Calculated properties

rhombohedral zinc beryllium nitride (ZnBe2N2) in R3m, No. 160 / HSE / atomic volume 8.2 A^3/atom
tetragonal rubidium lithium manganese oxide (RbLiMnO2) in I-4m2, No. 119 / r²SCAN / atomic volume 14.8 A^3/atom
SrSn2As2 in R-3m / r²SCAN / atomic volume 28.0 A^3/atom; vs experimental value: volume 27.27 Å³/atom (diffraction)
B2 ZrZn / GGA-PBE / atomic volume 18.6 A^3/atom; vs experimental value: volume 18.56 Å³/atom (diffraction)
rhombohedral titanium vanadium nitride (TiVN2) in R-3m, No. 166, spin-unpolarized / r²SCAN / atomic volume 9.0 A^3/atom
rhombohedral gold vanadium sulfide (AuVS2) in R-3m, No. 166, spin-unpolarized / r²SCAN / atomic volume 17.1 A^3/atom; vs experimental value: AuVS2 (P63/mmc): volume 16.49 Å³/atom (diffraction)
monoclinic ordered Ba0.5Sr0.5I2 in P2/m, No. 10 / HSEsol / atomic volume 49.6 A^3/atom
orthorhombic osmium chloride (OsCl4) in Cmmm, No. 65 / r²SCAN / atomic volume 25.1 A^3/atom